Computed values

SnZrSe4 (P2/m), substitutional bismuth impurity at the tin site, 1 in 4 by r2SCAN (remark: doubtful: it includes the strain energy of another functional's geometry) => substitution energy 0.39 eV
In2TeSe (R3m), two-dimensional structure, 2 layers by rev-vdW-DF2 => electron affinity 4.92 eV
PdRbCsCl6 (F-43m), neutral vacant rubidium site, 36-atom cell by B3LYP => computed gap between filled and empty levels 0.000 eV, largest spin moment on one atom 0.040 μB
Ag5PS4Cl2 (Amm2), substitutional arsenic impurity at the sulfur site (4-fold site), 1 in 12 by PBE (remark: doubtful) => net spin moment of the cell 0.496 μB, largest spin moment on one atom 0.164 μB
Si4Ge3Sn (P3m1), substitutional phosphorus impurity at the tin site, 1 in 4 by LDA (remark: doubtful: it includes the strain energy of another functional's geometry) => substitution energy 0.00 eV
CoPtCu (P3m1), (11-20) surface, 4.0 Å film by r2SCAN => net magnetic moment 0.84 μB/atom
SnZrTe (P4/nmm), (100) slab, 4.1 Å film by MACE-MPA-0 (machine-learned potential) => surface energy 0.51 J/m2
cubic aluminium antimonide by PBE+D4 => shear modulus (Hill average) 29.27 GPa, Young's modulus (Hill average) 74.57 GPa, elastic constant C11 81.59 GPa, elastic constant C12 41.64 GPa, elastic constant C44 37.82 GPa, Poisson's ratio (Hill average) 0.274; vs measured: shear modulus 31.9 GPa, Young's modulus 83 GPa (polycrystal, 298 K), C11 87.69 GPa (single crystal, 298 K), C12 44.3 GPa (300 K), C44 41.5 GPa (300 K), Poisson's ratio 0.33 (zincblende)
zirconium(IV) oxide (P42/nmc) by B3LYP => computed widest gap near the Fermi level 6.023 eV, computed gap between filled and empty levels 6.023 eV; vs measured: band gap 5.8 eV (tetragonal)
zinc-blende cadmium monosulfide (F-43m), (110) slab, 4.2 Å film by LDA => electron affinity 4.31 eV; vs measured: CdS (P63mc): electron affinity 4.5 eV
MoW3S4Te4 (Pm) by LDA (remark: doubtful) => density of states within about 0.4 eV of the Fermi level 0.291 states/eV per atom
Zr2S2SeTe (Pm), two-dimensional structure, 2 layers by LDA (remark: doubtful) => work function 5.22 eV
Zn3Hg2S4Se (R3m) by Stillinger-Weber (force field) => volume 22.5 Å³/atom
PbBi2La (P4/mmm) by LDA (remark: doubtful: the cell and its end members may not have kept one structure) => energy of mixing from LaPb3 and LaBi3 in the Pm-3m structure 1.012 meV/atom
SiCO4 (C2221), substitutional boron impurity at the silicon site, 1 in 4 by PBEsol => net spin moment of the cell 1 μB, largest spin moment on one atom 0.196 μB
Co2ThAs2 (P4/nmm), (100) slab, 6.2 Å film by PBEsol => mean distance to the nearest neighbour 2.421 Å, distance between the film's outermost nuclei 4.640 Å, shortest distance between two atoms 2.242 Å